[DFT-PBE] delafossite InCuO2, +2.25% (11-20) biaxial strain (remark: without LO-TO splitting): highest-frequency Γ mode without LO–TO splitting = 584 cm-1 [measured: unstrained InCuO2 (3-layer polytype, R-3m): highest zone-centre phonon 678 cm⁻¹ (powder, Raman)]
[DFT-PBEsol] AlP (F-43m), with the lattice vectors of AlAs (remark: without LO-TO splitting): highest-frequency Γ mode without LO–TO splitting = 377 cm-1 [measured: unstrained AlP (F-43m): zone-centre TO phonon 13.2 THz, or 440.3 cm⁻¹]
[MACE-MPA-0+D3(BJ) (machine-learned potential)] PbSb2Nb2O9 (I4/mmm) (remark: without LO-TO splitting): highest-frequency Γ mode without LO–TO splitting = 751 cm-1
[DFT-PBEsol] GeSi2 (C2/m) (remark: without LO-TO splitting): highest-frequency Γ mode without LO–TO splitting = 500 cm-1
[DFT-PBE] rock-salt NaBr (Fm-3m) (remark: doubtful; without LO-TO splitting): highest-frequency Γ mode without LO–TO splitting = 122 cm-1 [measured: NaBr (Fm-3m): highest zone-centre phonon 135 cm⁻¹ (film, far-infrared transmission)]
[MACE-MPA-0 (machine-learned potential)] CdTlAg4La2 (P4/mmm) (remark: without LO-TO splitting): highest-frequency Γ mode without LO–TO splitting = 117 cm-1
[MEAM (force field)] rock-salt TiN (remark: without LO-TO splitting): highest-frequency Γ mode without LO–TO splitting = 458 cm-1
[DFT-PBEsol] ordered Mg0.25Cd0.25Zn0.5S (P3m1), -1.5% strain applied along the [0001] axis (remark: without LO-TO splitting): highest-frequency Γ mode without LO–TO splitting = 381 cm-1
[DFT-PBE] B2 AlNi (remark: without LO-TO splitting): highest-frequency Γ mode without LO–TO splitting = 290 cm-1
[MACE-MPA-0 (machine-learned potential)] TiBiO3 (R3m) (remark: without LO-TO splitting): highest-frequency Γ mode without LO–TO splitting = 454 cm-1
[SevenNet-0 (machine-learned potential)] NbBiBa2O6 (P4/mmm) (remark: without LO-TO splitting): highest-frequency Γ mode without LO–TO splitting = 661 cm-1
[MACE-MPA-0 (machine-learned potential)] Li2BiNbO6 (Amm2) (remark: without LO-TO splitting): highest-frequency Γ mode without LO–TO splitting = 835 cm-1
[DFT-PBEsol] ordered Ga0.75Al0.25As (P3m1) (remark: without LO-TO splitting): highest-frequency Γ mode without LO–TO splitting = 364 cm-1
[MACE-MPA-0 (machine-learned potential)] ordered CuIn0.5Al0.5O2 (P2/m) (remark: without LO-TO splitting): highest-frequency Γ mode without LO–TO splitting = 655 cm-1
[Tersoff (force field)] ordered Ge0.75Si0.25 (P-4m2), applied [100]–[001] shear of +1.5% (remark: without LO-TO splitting): highest-frequency Γ mode without LO–TO splitting = 435 cm-1
[GFN1-xTB (tight binding)] MoSSe (P-6m2), -2% (0001) biaxial strain (remark: doubtful: it relaxed to a cell whose proportions differ from the given one's by over 8%; without LO-TO splitting): highest-frequency Γ mode without LO–TO splitting = 401 cm-1 [measured: MoSSe (Janus 2H-type monolayer, P3m1): highest zone-centre phonon 441 cm⁻¹ (monolayer, 298 K, Raman)]
[GFN1-xTB (tight binding)] Ge5Si (P3m1), +1% (0001) biaxial strain (remark: without LO-TO splitting): highest-frequency Γ mode without LO–TO splitting = 307 cm-1
[SevenNet-0 (machine-learned potential)] Sr2CeWS6 (P4/mmm) (remark: without LO-TO splitting): highest-frequency Γ mode without LO–TO splitting = 384 cm-1
[DFT (LDA)] MoSe2, free-standing 2D crystal, +2% in-plane biaxial strain (remark: without LO-TO splitting): highest-frequency Γ mode without LO–TO splitting = 355 cm-1
[PET-MAD-S 1.6 (machine-learned potential)] WTiSiGe (Pmm2) (remark: without LO-TO splitting): highest-frequency Γ mode without LO–TO splitting = 387 cm-1
[DFT-PBEsol] CuRu3 (P-6m2) (remark: without LO-TO splitting): highest-frequency Γ mode without LO–TO splitting = 288 cm-1
[PET-OMat-S (machine-learned potential)] rhombohedral Sb (remark: without LO-TO splitting): highest-frequency Γ mode without LO–TO splitting = 149 cm-1 [measured: highest zone-centre phonon 150.1 cm⁻¹ (rhombohedral beta-antimony, Raman microscopy)]
[MACE-MPA-0 (machine-learned potential)] Mn2BiSbO6 (R3) (remark: without LO-TO splitting): highest-frequency Γ mode without LO–TO splitting = 482 cm-1
[MACE-MPA-0 (machine-learned potential)] ZnHgOS (P3m1) (remark: without LO-TO splitting): highest-frequency Γ mode without LO–TO splitting = 392 cm-1